{"compound": "PrNi2Pb2", "space_group": "#129", "method": "GGA-PBE", "lattice parameter a [Å]": 4.605, "lattice constant c [Å]": 10.28}
{"compound": "PbSrSn2O6", "space_group": "Pmm2", "method": "HSE06@PBE", "computed energy gap [eV]": 2.56}
{"compound": "cubic Laves phase YIr2", "method": "r²SCAN", "DOS within ~0.2 eV of E_F [states/eV per atom]": 0.570, "temperature of fusion (T_fus) [K]": 2581}
{"compound": "ZnSe", "space_group": "P3m1", "system": "on the lattice of ZnS", "method": "revPBE", "CBM effective mass [mₑ]": 0.13, "measured": "unstrained ZnSe (F-43m): electron mass = 0.14 m_e (298 K)"}
{"compound": "SiO2", "space_group": "Pna21", "system": "+1.6% uniaxial strain along [001], other dimensions held", "method": "optB88-vdW", "total energy per atom referenced to zero strain [meV atom⁻¹]": 0.780, "σ_uniaxial (tensile > 0) [GPa]": 1.181}
{"compound": "SrPbRu2O6", "space_group": "#121", "method": "optB88-vdW", "DOS within ~0.2 eV of E_F [states/eV per atom]": 0.591, "spin polarisation of the electronic states near the Fermi level [%]": -23.21, "highest spin magnetic moment among all atomic sites [μ_B]": 0.929}
{"compound": "TaNbS2Se2", "system": "sheet", "method": "GGA-PBE", "remark": "doubtful", "DOS within ~0.2 eV of E_F [states/eV per atom]": 0.530}
{"compound": "InGaO3", "space_group": "#160", "system": "fixed InAlO3 cell", "method": "vdW-DF-C09", "computed energy gap [eV]": 0.00, "measured": "unstrained InGaO3 (β-Ga2O3 type, C2/m): band gap = 3.3 eV (approximate)"}
{"compound": "TiO2", "space_group": "#137", "system": "fixed HfO2 cell", "method": "HSE", "computed energy gap [eV]": 3.12, "measured": "unstrained TiO2 (anatase, I41/amd): band gap = 3.21 eV (indirect)"}
{"compound": "MoN2", "space_group": "P63/mmc", "method": "r²SCAN", "elastic tensor component C33 [GPa]": 1001, "elastic tensor component C44 [GPa]": 217.7, "ν (Hill average)": 0.244, "longitudinal wave velocity of the polycrystalline aggregate [km/s]": 9.393, "isotropic aggregate V_S [km/s]": 5.468, "Θ_D (elastic) [K]": 853.7}
{"compound": "MgZnGe2O6", "space_group": "#146", "system": "+2.4% [11-20] uniaxial strain", "method": "GGA-PBEsol", "CBM effective mass [mₑ]": 0.27}
{"compound": "HfOS", "space_group": "#216", "method": "GGA-PBE", "enthalpy of formation [eV/atom]": -1.81}
{"compound": "CdHgSTe", "space_group": "R3m", "system": "at 1.5 GPa", "method": "PBEsol+D3", "lowest optical-branch frequency at the BZ center (negative for an imaginary mode) [1/cm]": 17.71}
{"compound": "BiVC2", "space_group": "#186", "method": "GGA-PBE", "remark": "doubtful: the gap is so narrow that the bands may be inverted", "CBM effective mass [mₑ]": 0.85}
{"compound": "SnGeSi2O8", "space_group": "#5", "system": "(010) biaxial strain, ε_∥ = +2%, ε_⊥ = 0", "method": "GGA-PBE", "total energy per atom referenced to zero strain [meV atom⁻¹]": 0.943, "direction-averaged in-plane stress σ_ip (positive for tension) [GPa]": 0.806}
{"compound": "SnSe", "system": "sheet, -2% biaxial strain in its plane", "method": "GLLB-SC", "remark": "doubtful: the k-points may have missed a band edge, or a crossing of bands", "computed energy gap [eV]": 1.29}
{"compound": "SiSn", "space_group": "#160", "system": "-2% biaxial strain parallel to (0001)", "method": "GFN1-xTB (tight binding)", "total energy per atom referenced to zero strain [meV atom⁻¹]": 7.719, "direction-averaged in-plane stress σ_ip (positive for tension) [GPa]": -2.283}
{"compound": "AgGa2", "space_group": "#123", "method": "WC", "computed energy gap [eV]": 0.00}
{"compound": "BiCuSeO", "space_group": "#129", "system": "-1% biaxial strain parallel to (110)", "method": "GGA-PBEsol", "lowest optical-branch frequency at the BZ center (negative for an imaginary mode) [1/cm]": 52.41}
{"compound": "Gd2Au6Tl3", "space_group": "#167", "method": "PBE+U", "lattice parameter a [Å]": 8.648, "lattice constant c [Å]": 24.30}
{"compound": "Al2B2N3P", "space_group": "#25", "method": "GGA-PBE", "remark": "doubtful: it includes the strain energy of another functional's geometry", "enthalpy of formation [eV/atom]": -0.16}
{"compound": "ZrTaNbN3", "space_group": "Imm2", "system": "+1.2% biaxial strain in the (001) plane", "method": "r²SCAN", "lattice parameter a [Å]": 3.184, "b [Å]": 4.495, "lattice constant c [Å]": 9.479, "ρ_calc [g cm⁻³]": 9.967, "mean nearest-neighbour (NN) spacing [Å]": 2.211, "shortest bond length from N to its first coordination sphere [Å]": 2.163}
{"compound": "Li2MgMnPd4", "space_group": "#166", "system": "-3.6% biaxial strain parallel to (0001)", "method": "GGA-PBEsol", "DOS within ~0.2 eV of E_F [states/eV per atom]": 0.248, "spin polarisation of the electronic states near the Fermi level [%]": -3.01, "highest spin magnetic moment among all atomic sites [μ_B]": 3.757, "total energy per atom referenced to zero strain [meV atom⁻¹]": 27.07, "direction-averaged in-plane stress σ_ip (positive for tension) [GPa]": -8.721}
{"compound": "LaIr3GeSi", "space_group": "P63/mmc", "method": "GGA-PBEsol", "DOS within ~0.4 eV of E_F [states/eV per atom]": 0.288, "total energy with respect to the P-6m2-ordered phase [meV atom⁻¹]": 6.204}
{"compound": "Ge3C", "space_group": "#11", "method": "GFN1-xTB (tight binding)", "remark": "without LO-TO splitting", "highest phonon wavenumber at q = 0 (without LO–TO splitting) [1/cm]": 566}
{"compound": "Ga5P4As", "space_group": "#44", "method": "GGA-PBE", "enthalpy of formation [eV/atom]": -0.41}
{"compound": "LaB2O4Cl", "space_group": "#2", "system": "P = 12 GPa", "method": "HSE06@PBE", "computed E_g (direct) [eV]": 7.601}
{"compound": "Sn2Te3S", "space_group": "#8", "system": "+3% biaxial strain parallel to (010)", "method": "r²SCAN+D3(BJ)", "remark": "doubtful", "total energy per atom referenced to zero strain [meV atom⁻¹]": 7.677}
{"compound": "IrCu2Al", "space_group": "#160", "method": "optB88-vdW", "DOS within ~0.2 eV of E_F [states/eV per atom]": 0.456}
{"compound": "CdCl2", "space_group": "R-3m", "system": "-0.75% uniaxial strain along [1-100]", "method": "LAK", "computed E_g (direct) [eV]": 4.535, "measured": "unstrained CdCl2 (R-3m): band gap = 6.4 eV (single crystal, near-normal-incidence reflectance)"}
{"compound": "Pb2TiZrO6", "space_group": "#225", "method": "MACE-MPA-0 (machine-learned potential)", "cell volume per atom [Å^3/atom]": 13.6}
{"compound": "AlB3N4", "space_group": "#44", "system": "P = 3 GPa", "method": "PBE+D3(BJ)", "lowest optical-branch frequency at the BZ center (negative for an imaginary mode) [1/cm]": -215.2}